Computed values

## Y3AlO6 (space group R3), at 9 GPa
GGA-PBEsol results
lattice parameter along the a axis: 5.465 angstrom
c-axis lattice parameter: 13.65 angstrom
density: 5.496 g/cm^3
average distance from each atom to its closest neighbor: 1.991 angstrom
distance from aluminum to the closest atom in its first coordination shell: 1.898 angstrom
first-shell Al bond distance (max.): 1.933 angstrom

## Pt5S3Se6Te (space group P3m1), biaxially strained by +0.75% in the (0001) plane
r2SCAN+D3(BJ) results
lattice parameter along the a axis: 3.741 angstrom
c-axis lattice parameter: 25.23 angstrom
density: 9.087 g/cm^3
average distance from each atom to its closest neighbor: 2.495 angstrom
distance from sulfur to the closest atom in its first coordination shell: 2.447 angstrom
first-shell S bond distance (max.): 2.469 angstrom

## In5AlP5Sb (space group P3m1), [1-100] axis strained uniaxially by +1%
r²SCAN results
lattice parameter along the a axis: 4.220 angstrom
c-axis lattice parameter: 20.65 angstrom
density: 4.609 g/cm^3
average distance from each atom to its closest neighbor: 2.532 angstrom
distance from phosphorus to the closest atom in its first coordination shell: 2.357 angstrom
first-shell P bond distance (max.): 2.576 angstrom

## 1T-NbS2
r2SCAN+D3(BJ) results
lattice parameter along the a axis: 3.365 angstrom
c-axis lattice parameter: 5.866 angstrom
density: 4.534 g/cm^3
average distance from each atom to its closest neighbor: 2.471 angstrom
distance from sulfur to the closest atom in its first coordination shell: 2.471 angstrom
first-shell S bond distance (max.): 2.471 angstrom
experimental value: NbS2 (P-3m1): a = 3.42, c = 5.938 Å (film, 293 K, synchrotron powder XRD); NbS2 (phase not stated): density 4.4 g/cm³

## PtAuIn3 (space group P2/m)
r²SCAN results
lattice parameter along the a axis: 5.751 angstrom
lattice parameter b: 4.530 angstrom
c-axis lattice parameter: 8.188 angstrom
density: 11.48 g/cm^3
average distance from each atom to its closest neighbor: 2.760 angstrom
lattice parameter β (conventional cell): 93.04 deg

## ScPtCuIn (space group F-43m)
r²SCAN results
lattice parameter along the a axis: 6.471 angstrom
density: 10.26 g/cm^3
average distance from each atom to its closest neighbor: 2.802 angstrom

## HfMoN2 (space group P-6m2)
r²SCAN results
lattice parameter along the a axis: 3.158 angstrom
c-axis lattice parameter: 10.22 angstrom
density: 11.38 g/cm^3
average distance from each atom to its closest neighbor: 2.192 angstrom
distance from nitrogen to the closest atom in its first coordination shell: 2.137 angstrom
first-shell N bond distance (max.): 2.334 angstrom

## Ba2TeSe (space group P4/mmm)
r²SCAN results
lattice parameter along the a axis: 5.824 angstrom
c-axis lattice parameter: 4.125 angstrom
density: 5.712 g/cm^3
average distance from each atom to its closest neighbor: 3.568 angstrom

## Zr3O (space group P6322), at 15 GPa
r²SCAN results
lattice parameter along the a axis: 5.484 angstrom
c-axis lattice parameter: 5.045 angstrom
density: 7.321 g/cm^3
average distance from each atom to its closest neighbor: 2.214 angstrom
distance from zirconium to the closest atom in its first coordination shell: 2.214 angstrom
first-shell Zr bond distance (max.): 2.214 angstrom
experimental value: Zr3O (P6322): a = 5.617, c = 5.185 Å (powder, doped, neutron diffraction)

## scheelite-type NaO4I (space group I41/a)
GGA-PBEsol results
lattice parameter along the a axis: 5.340 angstrom
c-axis lattice parameter: 11.72 angstrom
density: 4.249 g/cm^3
average distance from each atom to its closest neighbor: 1.914 angstrom
distance from sodium to the closest atom in its first coordination shell: 2.518 angstrom
first-shell Na bond distance (max.): 2.551 angstrom
experimental value: a = 5.32, c = 11.93 Å (scheelite type), density 4.174 g/cm³ (scheelite type, single crystal, X-ray density, X-ray diffraction)

## ScRhGe (space group P-62m), +0.8% uniaxial strain along [11-20]
r²SCAN results
lattice parameter along the a axis: 6.668 angstrom
c-axis lattice parameter: 3.828 angstrom
density: 7.417 g/cm^3
average distance from each atom to its closest neighbor: 2.612 angstrom
distance from rhodium to the closest atom in its first coordination shell: 2.513 angstrom
first-shell Rh bond distance (max.): 3.111 angstrom
experimental value: unstrained ScRhGe (P-62m): a = 6.672, c = 3.794 Å

## WMoS2Te2 (space group R3m)
r2SCAN+D3(BJ) results
lattice parameter along the a axis: 3.349 angstrom
c-axis lattice parameter: 39.93 angstrom
density: 7.697 g/cm^3
average distance from each atom to its closest neighbor: 2.520 angstrom

## KAgO2 (space group Pmmm)
HSE06 results
lattice parameter along the a axis: 2.974 angstrom
lattice parameter b: 3.668 angstrom
c-axis lattice parameter: 5.898 angstrom
density: 4.619 g/cm^3
average distance from each atom to its closest neighbor: 2.211 angstrom
closest interatomic contact involving silver: 1.994 angstrom

## LiH4PCO3 (space group P21/c), [010] axis strained uniaxially by +1.2%
r2SCAN+D3(BJ) results
lattice parameter along the a axis: 9.140 angstrom
lattice parameter b: 4.616 angstrom
c-axis lattice parameter: 9.211 angstrom
density: 1.755 g/cm^3
average distance from each atom to its closest neighbor: 1.279 angstrom
distance from hydrogen to the closest atom in its first coordination shell: 0.997 angstrom
experimental value: LiH4PCO3 (P21/c): a = 9.267, b = 4.604, c = 9.384 Å (single crystal, 85 K, single-crystal X-ray diffraction, on the paper's own axes)

## Nb2MnAu9 (space group P4/mmm)
GGA-PBEsol results
lattice parameter along the a axis: 4.134 angstrom
density: 16.27 g/cm^3
average distance from each atom to its closest neighbor: 2.871 angstrom

## Ta2Nb5 (space group C2/m)
r²SCAN results
lattice parameter along the a axis: 9.887 angstrom
lattice parameter b: 4.678 angstrom
c-axis lattice parameter: 5.478 angstrom
density: 10.89 g/cm^3
average distance from each atom to its closest neighbor: 2.826 angstrom
lattice parameter β (conventional cell): 95.69 deg

## AgLi2IrH6 (space group P-3m1), -1% biaxial strain in the (0001) plane
HSE06 results
lattice parameter along the a axis: 4.734 angstrom
c-axis lattice parameter: 5.444 angstrom
density: 5.031 g/cm^3
average distance from each atom to its closest neighbor: 1.792 angstrom
distance from lithium to the closest atom in its first coordination shell: 2.011 angstrom
first-shell Li bond distance (max.): 2.011 angstrom

## Li2MgBr4 (space group Cmmm)
HSE06 results
lattice parameter along the a axis: 7.821 angstrom
lattice parameter b: 11.04 angstrom
c-axis lattice parameter: 3.860 angstrom
density: 3.565 g/cm^3
average distance from each atom to its closest neighbor: 2.689 angstrom
experimental value: a = 7.779, b = 11.043, c = 3.865 Å (318 K, neutron powder diffraction, on the paper's own axes)

## Rb2LiCrI6 (space group P-3m1), -1.5% biaxial strain in the (0001) plane
GGA-PBEsol results
lattice parameter along the a axis: 7.761 angstrom
c-axis lattice parameter: 6.901 angstrom
density: 4.572 g/cm^3
average distance from each atom to its closest neighbor: 2.947 angstrom
distance from lithium to the closest atom in its first coordination shell: 2.883 angstrom
first-shell Li bond distance (max.): 2.883 angstrom

## W3Mo4 (space group Fmm2), at 6 GPa
r²SCAN results
lattice parameter along the a axis: 3.142 angstrom
lattice parameter b: 4.447 angstrom
c-axis lattice parameter: 31.09 angstrom
density: 14.30 g/cm^3
average distance from each atom to its closest neighbor: 2.717 angstrom
distance from molybdenum to the closest atom in its first coordination shell: 2.709 angstrom

## VFeCoGa (space group F-43m)
GGA-PBEsol results
lattice parameter along the a axis: 5.664 angstrom
density: 8.606 g/cm^3
average distance from each atom to its closest neighbor: 2.453 angstrom
distance from vanadium to the closest atom in its first coordination shell: 2.453 angstrom
first-shell V bond distance (max.): 2.453 angstrom
experimental value: a = 5.806 Å (polycrystal, 295 K, powder XRD)

## HfCoGe (space group Pnma), -2.4% biaxial strain in the (001) plane
r²SCAN results
lattice parameter along the a axis: 6.290 angstrom
lattice parameter b: 3.793 angstrom
c-axis lattice parameter: 7.294 angstrom
density: 11.83 g/cm^3
average distance from each atom to its closest neighbor: 2.471 angstrom
distance from cobalt to the closest atom in its first coordination shell: 2.353 angstrom

## Mn2Ge (space group P63/mmc), [0001] axis strained uniaxially by -1%
GGA-PBEsol results
lattice parameter along the a axis: 4.119 angstrom
c-axis lattice parameter: 4.937 angstrom
density: 8.357 g/cm^3
average distance from each atom to its closest neighbor: 2.408 angstrom
distance from germanium to the closest atom in its first coordination shell: 2.378 angstrom
first-shell Ge bond distance (max.): 2.679 angstrom

## BaMn2NP (space group Cmcm)
GGA-PBEsol results
remark: not the ground state
lattice parameter along the a axis: 4.065 angstrom
lattice parameter b: 10.63 angstrom
c-axis lattice parameter: 6.722 angstrom
density: 6.679 g/cm^3
average distance from each atom to its closest neighbor: 2.097 angstrom
distance from nitrogen to the closest atom in its first coordination shell: 1.803 angstrom

## monoclinic Cu2SnS3
GGA-PBEsol results
lattice parameter along the a axis: 6.595 angstrom
lattice parameter b: 11.42 angstrom
c-axis lattice parameter: 6.620 angstrom
density: 4.839 g/cm^3
average distance from each atom to its closest neighbor: 2.295 angstrom
lattice parameter β (conventional cell): 109.7 deg
experimental value: a = 6.65, b = 11.53, c = 6.66 Å (powder, on the paper's own axes), density 4.708 g/cm³ (monoclinic, single crystal, X-ray density)

## TaAs2 (space group C2/m), biaxially strained by +1% in the (001) plane
r²SCAN results
lattice parameter along the a axis: 9.462 angstrom
lattice parameter b: 3.456 angstrom
c-axis lattice parameter: 7.795 angstrom
density: 9.979 g/cm^3
average distance from each atom to its closest neighbor: 2.617 angstrom
distance from tantalum to the closest atom in its first coordination shell: 2.669 angstrom
experimental value: TaAs2 (C2/m): a = 9.35, b = 3.388, c = 7.76 Å (on the paper's own axes); unstrained TaAs2 (NbAs2 type, C2/m): density 10.34 g/cm³ (X-ray density, X-ray diffraction)

## BaTiS4 (space group C2/c)
HSE06 results
lattice parameter along the a axis: 7.014 angstrom
lattice parameter b: 16.83 angstrom
c-axis lattice parameter: 5.674 angstrom
density: 3.122 g/cm^3
average distance from each atom to its closest neighbor: 2.315 angstrom
lattice parameter β (conventional cell): 95.50 deg

## α-TeO2, [001] axis strained uniaxially by -1%
HSE06 results
lattice parameter along the a axis: 4.871 angstrom
c-axis lattice parameter: 7.609 angstrom
density: 5.871 g/cm^3
average distance from each atom to its closest neighbor: 1.871 angstrom
distance from oxygen to the closest atom in its first coordination shell: 1.871 angstrom
first-shell O bond distance (max.): 2.115 angstrom
experimental value: unstrained TeO2 (paratellurite, P41212): density 5.9 g/cm³ (single crystal, 293 K); unstrained TeO2 (tetragonal, P41212): a = 4.812, c = 7.615 Å (powder, XRD Rietveld refinement)

## TiPdGe (space group P-62m)
r²SCAN results
lattice parameter along the a axis: 6.594 angstrom
c-axis lattice parameter: 3.715 angstrom
density: 8.080 g/cm^3
average distance from each atom to its closest neighbor: 2.562 angstrom
distance from titanium to the closest atom in its first coordination shell: 2.716 angstrom
first-shell Ti bond distance (max.): 3.018 angstrom
experimental value: a = 6.603, c = 3.7 Å (X-ray diffraction)

## TaNbC2 (space group P-3m1), at 16 GPa
r²SCAN results
lattice parameter along the a axis: 3.623 angstrom
c-axis lattice parameter: 8.727 angstrom
density: 9.969 g/cm^3
average distance from each atom to its closest neighbor: 2.092 angstrom
distance from carbon to the closest atom in its first coordination shell: 2.092 angstrom
first-shell C bond distance (max.): 2.194 angstrom

## C10H4Cl4N2O2 (space group C2/c), at 3 GPa
r2SCAN+D3(BJ) results
lattice parameter along the a axis: 17.15 angstrom
lattice parameter b: 3.845 angstrom
c-axis lattice parameter: 17.03 angstrom
density: 2.142 g/cm^3
average distance from each atom to its closest neighbor: 1.345 angstrom
distance from carbon to the closest atom in its first coordination shell: 1.081 angstrom

## Zr4SiN5 (space group R-3m), at 4 GPa
r²SCAN results
lattice parameter along the a axis: 3.089 angstrom
c-axis lattice parameter: 40.22 angstrom
density: 6.942 g/cm^3
average distance from each atom to its closest neighbor: 2.170 angstrom
distance from nitrogen to the closest atom in its first coordination shell: 2.032 angstrom
first-shell N bond distance (max.): 2.259 angstrom